In4SbP3 (P-43m) | PET-OMAD-S (machine-learned potential) | lowest ω_opt(Γ) (< 0 if imaginary): 54.14 cm-1
Pt2InSb (Pmn21) | PBEsol | calculated density: 13.54 g/cm^3 | average nearest-neighbor distance ⟨dNN⟩: 2.679 Å | lattice parameter a: 3.957 Å | b: 6.194 Å | c: 6.271 Å | average Sb-site bond length (6 nearest neighbors): 2.720 Å
TiPtSi (Pnma), biaxially strained by -1% in the (010) plane | PET-MAD-S 1.6 (machine-learned potential) | strain energy per atom: 2.699 meV atom⁻¹ | avg. in-plane stress (+ = tension): -3.064 GPa
LaScBi2O6 (R3) | LDA (remark: doubtful) | harmonic mean of the directional hole effective masses: 1.653 mₑ
α-SnSe (Pnma), +1.5% uniaxial strain along [100] | rev-vdW-DF2 | lattice parameter a: 11.85 Å | b: 4.210 Å | c: 4.411 Å | calculated density: 5.966 g/cm^3 | average nearest-neighbor distance ⟨dNN⟩: 2.783 Å | smallest first-neighbour distance of selenium: 2.783 Å; vs observed: SnSe (orthorhombic Pnma layered): a = 11.518, b = 4.162, c = 4.444 Å (295 K, Pnma setting, X-ray diffraction, on the paper's own axes); unstrained SnSe (Pnma): density 6.179 g/cm³ (273 K)
HfZr2SiO8 (C222) | PBEsol | V/N: 12.6 Å^3/atom
Ga2Al2N3P (P3m1) | PET-OMat-S (machine-learned potential) | V/N: 13.1 Å^3/atom
PtInAl (F-43m), biaxially strained by +2.4% in the (001) plane | PBEsol | near-Fermi-level density of states (DOS, window half-width ≈ 0.2 eV): 0.388 states/eV per atom | ⟨vF⟩: 10.60 10⁵ m/s | strain energy per atom: 9.547 meV atom⁻¹ | avg. in-plane stress (+ = tension): 3.296 GPa
Ga3AlN4 (Cmmm) | PET-MAD-S 1.6 (machine-learned potential) | V/N: 9.1 Å^3/atom
4H diamond (carbon), uniaxial strain ε = +1.6% along [0001] | LDA | ε∞ (isotropic average): 5.818 | orientationally averaged refractive index in the long-wavelength limit: 2.412 | Δn (ne − no): 0.086; vs observed: unstrained C (diamond, Fd-3m): electronic permittivity 5.7 (from n squared), refractive index 2.417 (white light); unstrained C (graphite, P63/mmc): size of the birefringence 0.5 (single crystal)
rock-salt aluminium arsenide | PBE | calculated density: 4.532 g/cm^3 | average nearest-neighbor distance ⟨dNN⟩: 2.653 Å | lattice parameter a: 5.306 Å | minimum distance from Al to any other atom: 2.653 Å; vs observed: AlAs (phase not stated): density 3760 kg/m³ (4 K)
NbWTi2O8 (Pm) | vdW-DF | near-Fermi-level density of states (DOS, window half-width ≈ 0.4 eV): 0.472 states/eV per atom
rutile VO2 (P42/mnm), +1.2% biaxial strain in the (110) plane | PBEsol | near-Fermi-level density of states (DOS, window half-width ≈ 0.2 eV): 0.519 states/eV per atom | spin polarization P close to the Fermi level: 91.26 % | maximum local spin moment: 0.832 Bohr magnetons | avg. in-plane stress (+ = tension): 7.078 GPa
TiVO4 (Pc) | PBEsol | E_form: -2.78 eV/atom
WMoS4 (P-6m2), biaxially strained by +1.5% in the (0001) plane | LDA | computed smallest valence-to-conduction band gap at the same k-point: 1.358 eV; vs observed: unstrained WMoS4 (alloy, P63/mmc): smallest direct gap 1.85 eV (photoluminescence)
FeAlN2O8 (C2) | PBE (remark: doubtful) | computed VBM–CBM gap: 0.59 eV